Computed values

At the optB88-vdW level, intermetallic TiAl (P$\bar{6}$m2, hexagonal) shows a density of states N(E) averaged over approximately E$_F$ ± 0.2 eV of 1.292 states/eV per atom and a mean Fermi velocity ⟨v$_F$⟩ of 2.837 10⁵ m/s.
According to PBEsol, titanium vanadium germanide (TiVGe) (P$\bar{6}$2m, hexagonal) (remark: without LO-TO splitting) has a maximum zone-center phonon frequency (no LO-TO splitting) of 332 cm^-1.
At the PBEsol level, Ti$_4$AsInN$_2$ (P$\bar{6}$m2, hexagonal) shows an E$_{form}$ of -1.33 eV atom⁻¹.
According to PBEsol, Pb$_4$Mg$_2$S$_3$Se$_3$ (C2/m, monoclinic) (remark: without LO-TO splitting) has a maximum zone-center phonon frequency (no LO-TO splitting) of 241 cm^-1.
According to r²SCAN, ScO2 (C2/m) has a unit-cell parameter a of 6.569 Å, a lattice parameter b of 3.368 Å, a unit-cell parameter c of 5.745 Å, a density of 4.042 g/cm^3, an average distance from each atom to its closest neighbor of 1.890 Å and a mean O NN distance of 1.779 Å.
According to r2SCAN+rVV10, TiWS2Te2 (P-6m2) has a largest local magnetic moment (spin contribution) of 0.117 μB.
According to HSE06, BaScSiF (P4/nmm, tetragonal) ((100)-plane biaxial strain: -1.5%) (remark: doubtful: the k-points may have missed a band edge, or a crossing of bands) has a calculated bandgap of 1.42 eV.
At the PET-MAD-S 1.6 (machine-learned potential) level, Ga$_2$AlAsSb$_2$ (P3m1, trigonal) (remark: without LO-TO splitting) shows a maximum zone-center phonon frequency (no LO-TO splitting) of 358 cm^-1.
According to PBEsol, RbPF$_6$ (C2/m, monoclinic) has a mean first-shell distance at the F site of 1.626 Å.
According to PET-OMat-S (machine-learned potential), intermetallic ZrRh$_2$Ag (P4/mmm, tetragonal) has a G$_H$ of 74.67 GPa, a Hill Young's modulus E$_H$ of 195.2 GPa, a C$_{11}$ of 229.2 GPa, a C$_{12}$ of 120.2 GPa, a C$_{13}$ of 144.4 GPa and a C$_{33}$ of 248.9 GPa.
According to BEEF-vdW, Sr2Mg5Ga3 (Amm2) has an E$_{form}$ of -0.24 eV atom⁻¹.
At the HSE06 level, scandium gallium aluminum nitride (Sc$_2$GaAlN$_4$) (P3m1, trigonal) shows a volume per atom of 12.6 A^3/atom.
At the PBEsol level, SrCO$_3$ (Ama2, orthorhombic) shows a volume per atom of 14.0 A^3/atom. As measured, SrCO3 (Pnma) has a volume of 12.95 Å³/atom (diffraction).
According to MACE-MPA-0 (machine-learned potential), Ba$_4$SnSiTe$_8$ (Pm, monoclinic) has a volume per atom of 39.8 A^3/atom.
At the PBEsol level, titanium niobium carbide (TiNb$_3$C$_4$) (Pm$\bar{3}$m, cubic) shows a volume per atom of 10.8 A^3/atom.
At the PBEsol level, In2GaAlP3Bi (Cm) shows a bulk modulus B$_0$ of 62 GPa.